According to PBE+D3(BJ), GaAl (space group Pm-3m) has an electronic DOS in a window of about ±0.2 eV centered on the Fermi energy of 0.423 states/eV per atom and an energy per atom referenced to the Aem2 structure of -13.17 meV atom⁻¹.

According to PBEsol, AuAg (space group Pmmn, #59) (using the AuCu cell parameters) has an electronic DOS in a window of about ±0.2 eV centered on the Fermi energy of 0.232 states/eV per atom and a ⟨vF⟩ of 12.93 10⁵ m/s.

At the PBE level, MnFeNi6 (space group P4/mmm) (-2.4% biaxial strain in the (110) plane) shows an electronic DOS in a window of about ±0.2 eV centered on the Fermi energy of 0.725 states/eV per atom, a spin polarisation of the electronic states near the Fermi level of -35.96 %, a maximum local spin moment of 3.208 μ_B, an energy relative to the unstrained structure of 17.37 meV atom⁻¹ and an average in-plane normal stress (+ tensile, − compressive) of -9.978 GPa.

According to WC, YZn5 (space group P6/mmm) has an electronic DOS in a window of about ±0.2 eV centered on the Fermi energy of 0.316 states/eV per atom.

At the PBE level, AgCu3Ni2Sn2 (space group Amm2, #38) (biaxial ε∥ = +3%, (010) plane) shows an electronic DOS in a window of about ±0.2 eV centered on the Fermi energy of 0.476 states/eV per atom, an energy relative to the unstrained structure of 12.64 meV atom⁻¹ and an average in-plane normal stress (+ tensile, − compressive) of 4.595 GPa.

At the PBEsol level, AgNiAsCl (space group R3m) (-0.8% biaxial strain in the (0001) plane) shows an electronic DOS in a window of about ±0.2 eV centered on the Fermi energy of 0.565 states/eV per atom, a ⟨vF⟩ of 3.490 10⁵ m/s, an energy relative to the unstrained structure of 0.422 meV atom⁻¹ and an average in-plane normal stress (+ tensile, − compressive) of -0.564 GPa.

According to PBEsol, NiPt (space group P-6m2, #187) (uniaxial strain ∥ [0001]: +2.4%) has an electronic DOS in a window of about ±0.2 eV centered on the Fermi energy of 1.774 states/eV per atom, a ⟨vF⟩ of 2.501 10⁵ m/s, a spin polarisation of the electronic states near the Fermi level of -76.94 %, a maximum local spin moment of 0.852 μ_B and a uniaxial tensile stress (negative in compression) of 6.303 GPa. In the lab, unstrained Ni0.5Pt0.5 (alloy, Fm-3m) shows an ordered moment of 0.28 μB (for Ni, magnetic diffuse neutron scattering).

According to PBEsol, W2GeSi3 (space group Amm2, #38) (biaxial ε∥ = -2.25%, (001) plane) has an electronic DOS in a window of about ±0.2 eV centered on the Fermi energy of 0.137 states/eV per atom, an energy relative to the unstrained structure of 23.38 meV atom⁻¹ and an average in-plane normal stress (+ tensile, − compressive) of -12.31 GPa.

At the PBEsol level, Hg3B2Ge3C2 (space group P-6m2, #187) (using the Zn3B2Ge3C2 cell parameters) shows an electronic DOS in a window of about ±0.2 eV centered on the Fermi energy of 0.234 states/eV per atom.

According to revPBE, Cd3SnTe4 (space group P4/mmm, #123) has an electronic DOS in a window of about ±0.2 eV centered on the Fermi energy of 0.256 states/eV per atom.

At the MS2 level, CrMoAl8 (space group C2/m, #12) shows an electronic DOS in a window of about ±0.2 eV centered on the Fermi energy of 0.328 states/eV per atom, a spin polarisation of the electronic states near the Fermi level of 5.76 % and a maximum local spin moment of 0.828 μ_B.

At the WC level, TiNb2CN2 (space group P-3m1) shows an electronic DOS in a window of about ±0.2 eV centered on the Fermi energy of 0.419 states/eV per atom.

According to PBE, V2Co3Cu3 (space group C2/m, #12) has an electronic DOS in a window of about ±0.2 eV centered on the Fermi energy of 0.670 states/eV per atom.

At the PBE+U level, CoMnO2 (space group R-3m, #166) shows an electronic DOS in a window of about ±0.2 eV centered on the Fermi energy of 1.148 states/eV per atom, a ⟨vF⟩ of 0.467 10⁵ m/s, a spin polarisation of the electronic states near the Fermi level of 100 % and a maximum local spin moment of 4.608 μ_B.

According to PBEsol, Pd2Si (space group P6_3/mmc, #194) has an electronic DOS in a window of about ±0.2 eV centered on the Fermi energy of 0.456 states/eV per atom.

According to WC, a 2D form of Zr2SSe2Te (remark: doubtful) has an electronic DOS in a window of about ±0.2 eV centered on the Fermi energy of 0.121 states/eV per atom.